HSE06+D3(BJ) run on monoclinic HfSe3 (P2_1/m) finished: calculated largest energy gap near the Fermi level = 0.683 eV, calculated E_LUMO − E_HOMO = 0.683 eV; vs experimental value: band gap = 1.02 eV
PET-MAD-S 1.6 (machine-learned potential) run on RuCu3Al8 (Pm-3m), Pd substituting for Cu, 1 in 6 finished: ΔE_sub = -1.3 eV
HSE06 hybrid DFT run on W2MoTe6 (P-6m2), Bi substituting for Mo, 1 in 4 (remark: doubtful: the moment doesn't fit the electron count, so bands are partly filled on this k-mesh) finished: calculated E_LUMO − E_HOMO = 0.000 eV, net spin magnetisation per cell = 2.5 μ_B, largest local spin magnetic moment μ_spin = 0.412 μ_B
PET-OMat-S (machine-learned potential) run on hexagonal Zr6IrBiSb (P-6) finished: bulk modulus = 109 GPa
r2SCAN+rVV10 run on trigonal Ta2NiS4 (P-3m1) (remark: doubtful) finished: M_orb for the most magnetic atomic species = 0.055 μ_B
r2SCAN+D4 run on Al2S2Se (C2/m) finished: mh* (harmonic average over directions) = 0.653 m_e
MACE-MPA-0 (machine-learned potential) run on rhombohedral ordered Nb3Mo3PbSi0.5Ge0.5 (R3) finished: mean atomic volume = 17 A^3/atom
HSE06 hybrid DFT run on double perovskite La2NiRuO6, (010) surface plane, 11.3 Å slab finished: calculated bandgap = 1.9 eV
r2SCAN meta-GGA run on Sr2HgPBi (P-1), As substituting for Bi, 1 in 6 finished: unit-cell parameter a = 4.550 Å, b-axis length = 7.941 Å, unit cell dimension c = 9.384 Å, mean distance between the dopant and its 2 nearest neighbours = 2.654 Å, per-atom volume change ΔV/V0 = -1.655 %
DFT (PBEsol) run on trigonal Cs3ClBr2 (P-3m1), (10-10) surface plane, 4.3 Å slab finished: electron affinity (EA) = 1.5 eV
r2SCAN+rVV10 run on Pt4Ag (C2/m), (001) surface, 17.9 Å film (remark: doubtful: it includes the strain energy of another functional's geometry) finished: γ_surf = 2.4 J/m^2
DFT (PBEsol) run on In4Al4P5Sb3 (Pm), neutral Al vacancy (site 1 of 4), 64-atom cell, from the pure elements (remark: doubtful) finished: energy of formation = 2.8 eV
PBEsol+D3 run on monoclinic ordered GaAl0.5In0.5Se3 (Cm) finished: calculated bandgap = 1.3 eV
DFT (PBEsol) run on InGa3Al3P7 (R3m), neutral Al vacancy (site 2 of 3), 42-atom cell (remark: doubtful: it relaxed to a cell whose proportions differ from the given one's by over 8%) finished: calculated largest energy gap near the Fermi level = 0.898 eV, calculated E_LUMO − E_HOMO = 0.000 eV
r2SCAN meta-GGA run on 2H-CdI2, atomically thin sheet, 1L finished: electron affinity (EA) = 3.7 eV
DFT (PBEsol) run on delafossite CuAlO2 (R-3m), aluminum-site tungsten, 1 in every 13 substituted finished: net spin magnetisation per cell = 3 μ_B
DFT (PBEsol) run on Nb4AlC3 MAX phase, aluminum-site lithium, Li doping level: 12.5% finished: DOS within ~0.4 eV of EF = 0.259 states/eV per atom
mBEEF run on tetragonal TiCuAl4 (I4/mmm), titanium-site tungsten, 1 in every 4 substituted finished: DOS within ~0.4 eV of EF = 0.544 states/eV per atom
HSE06 hybrid DFT run on Pd10SeS (P-1) finished: formation enthalpy = -0.2 eV atom⁻¹
PBEsol+SOC run on monoclinic K2Li2PbO4 (C2/m), neutral potassium vacancy, 27-atom simulation cell finished: net spin magnetisation per cell = 1 μ_B, largest local spin magnetic moment μ_spin = 0.328 μ_B, magnitude of the largest atomic orbital magnetic moment = 0.002 μ_B
DFT (PBEsol) run on tetragonal Hf2MoPd (P4/mmm), (110) surface plane, 9.3 Å slab finished: γ_surf = 2.3 J/m^2
r2SCAN meta-GGA run on TaRu5Si4 (P4/mmm), (101) surface, 5.7 Å film finished: average distance from each atom to its closest neighbor = 2.422 Å, film thickness (nucleus to nucleus) = 4.812 Å, minimum atomic pair distance r_min = 2.345 Å
DFT (PBEsol) run on tetragonal Ca2Pd7GaP3 (I-4m2), neutral antisite calcium on the palladium sublattice (site 3 of 4), 26-atom simulation cell finished: DOS within ~0.4 eV of EF = 0.403 states/eV per atom
r2SCAN meta-GGA run on Mg2Cd3S4Se (Imm2), (010) surface, 8.2 Å film finished: calculated minimum direct band gap = 2.280 eV